Simulation summary

Task: estimate the HSE06 result for matlockite-type ClOPr.
Answer: largest spin moment on one atom 1.898 μB

Q: What does PBE give for the (10-11) surface of Fe4Co (R-3m) (4.2 Å film) (remark: doubtful)?
A: The density of states within about 0.2 eV of the Fermi level is 1.666 states/eV per atom.

Q: What does PBEsol give for Li2NbO6Sb (Amm2)?
A: The formation energy is -1.94 eV per atom.

Q: What does PBE give for a neutral In vacancy defect (VIn) (site 1 of 2) in AlIn2N3 (P3m1) (24-atom supercell)?
A: The net spin moment of the cell is 3 μB and the largest spin moment on one atom is 0.247 μB.

Task: estimate the HSE06 result for a sheet of rhombohedral BN (3 layers thick) (remark: doubtful).
Answer: ionization potential 6.43 eV

Q: What does PBE+D3(BJ) give for a Zn-for-In substitution (ZnIn) in beta-InSe (sublattice concentration 1/16)?
A: The substitution energy is 0.61 eV.

Q: What does vdW-DF-cx give for C2HfSi (P3m1)?
A: The volume is 13.2 Å³ per atom.

Task: estimate the WC result for the (100) face of AlAs2In2Sb (Imm2) (t_film = 4.3 Å) (remark: doubtful: it includes the strain energy of another functional's geometry).
Answer: surface energy 0.49 J/m²

Task: estimate the MS2 result for a sheet of 3R-MoSSe (R3m) (2 layers thick) (remark: doubtful).
Answer: electron affinity 3.75 eV

Task: estimate the r²SCAN result for CrN2Nb2W (P4mm).
Answer: formation energy -0.84 eV per atom

Q: What does r²SCAN give for the (110) face of zinc-blende ClCu (F-43m) (t_film = 3.8 Å)?
A: The ionization potential is 4.80 eV.

Q: What does PBEsol give for the (11-20) face of CuInSTe (R3m) (t_film = 8.4 Å)?
A: The ionization potential is 4.86 eV.

Q: What does PBE give for a vanadium-for-Ti substitution in CHfN2Ti2 (I4/mmm) (sublattice concentration 1/10)?
A: The substitution energy is 1.49 eV.

Q: What does LDA give for the (010) surface of Ta2O5 (Pmmn) (19.7 Å film) (remark: doubtful: it includes the strain energy of another functional's geometry)?
A: The surface energy is 1.06 J/m².

Q: What does HSE06@PBE give for a sheet of CaClF (P3m1) (thickness 1 layer) (remark: doubtful)?
A: The electron affinity is 1.96 eV.

Task: estimate the PBE result for a Zn-for-Al substitution (ZnAl) in 2H-AlAuO2 (P6_3/mmc) (sublattice concentration 1/8).
Answer: lattice constant a 2.965 Å, mean distance from the doped site to its 6 nearest neighbours 2.068 Å and change in volume per atom 0.984 %

Task: estimate the PBE+U result for HfZrO4 (Pban).
Answer: theoretical band gap 4.18 eV

Task: estimate the r²SCAN result for zinc-blende HgS.
Answer: volume 26.1 Å³ per atom
In the lab, it shows a volume of 25.05 Å³/atom (diffraction).

Q: What does r²SCAN give for the (111) surface of Pd3In (Pm-3m) (6.8 Å film)?
A: The density of states within about 0.2 eV of the Fermi level is 0.707 states/eV per atom.

Task: estimate the r²SCAN result for a Ga-for-Al substitution (GaAl) (site 2 of 3) in Al3Na7O8 (P-1) (sublattice concentration 1/6).
Answer: substitution energy 2.95 eV

Q: What does HSE06 give for a sheet of Sb2Se2Te (R3m) (2 layers thick) (remark: doubtful)?
A: The ionization potential is 4.70 eV.

Task: estimate the LDA result for a neutral Ti interstitial (Ti_i) in HfSi2Ti (Pmc2_1) (32-atom supercell).
Answer: largest shift of a host atom 0.727 Å

Task: estimate the PBEsol result for the (100) face of AsCo2KSb (I4mm) (t_film = 7.6 Å).
Answer: density of states within about 0.2 eV of the Fermi level 0.690 states/eV per atom

Q: What does r2SCAN+D3(BJ) give for a sheet of S4Se2Zr3 (P-1) (thickness 1 layer)?
A: The electron affinity is 5.21 eV.